Q: What does PBEsol give for CaCu5-type LaCo5 [P6/mmm]?
A: The calculated bandgap energy is 0.00 eV.

Task: estimate the PBE0 result for a (100) slab of Sc2S2Se [I-4m2] (film thickness 7.5 Å).
Answer: calculated bandgap energy 2.01 eV

Task: estimate the PBE0@PBE result for β-Y2Si2O7 [C2/m].
Answer: calculated bandgap energy 7.48 eV

Task: estimate the HSE06 result for a (11-20) slab of Al3BiAsSb [P3m1] (film thickness 8.6 Å).
Answer: calculated bandgap energy 1.32 eV

Q: What does LDA give for In3Al3Sb5P [Cm]?
A: The calculated bandgap energy is 0.50 eV.

Task: estimate the LDA result for alpha-cristobalite SiO2 [P4_12_12].
Answer: calculated bandgap energy 5.32 eV
In experiments on SiO2 (phase not stated), the band gap is 9.0 eV (300 K).

Q: What does r2SCAN give for ZrTiSi4 [F222]?
A: The calculated bandgap energy is 0.00 eV.

Task: estimate the PBE0@PBE result for Mg3P2 [Pn-3m].
Answer: calculated bandgap energy 2.41 eV
Measurements on Mg3P2 (Ia-3) find a band gap of 1.6 eV (approximate value).

Q: What does PBE+rVV10L give for ScZr4AlN2 [P-6m2]?
A: The calculated bandgap energy is 0.00 eV.

Task: estimate the HSE06 result for a (001) slab of PbTe (film thickness ~10 Å).
Answer: calculated bandgap energy 1.22 eV

Task: estimate the PBEsol result for a (001) slab of TiCu (thickness of about 12 Å, with substitution of the outermost Ti by W).
Answer: calculated bandgap energy 0.00 eV

Task: estimate the LDA result for a (110) slab of chalcopyrite CuInS2 (film thickness 3.9 Å).
Answer: calculated bandgap energy 1.42 eV
Experiment gives bulk CuInS2 (chalcopyrite, I-42d) a band gap of 1.5 eV (298 K).

Q: What does HSE06 give for GaAlAsP [Cm]?
A: The calculated bandgap energy is 2.18 eV.

Task: estimate the PBE result for the (100) surface of ZrO2 [Pca21] (5.3 Å film).
Answer: calculated bandgap energy 3.80 eV
Measurements on bulk ZrO2 (P21/c) find a band gap of 5.5 eV.

Task: estimate the SCAN result for In2AlGa5As8 [Cm].
Answer: calculated bandgap energy 0.30 eV

Q: What does r2SCAN give for a (010) slab of MgZn2O3 (thickness ≈ 15 Å, indexed as {110} in the underlying cubic cell, Co substituted for the outermost Zn)?
A: The calculated bandgap energy is 0.74 eV.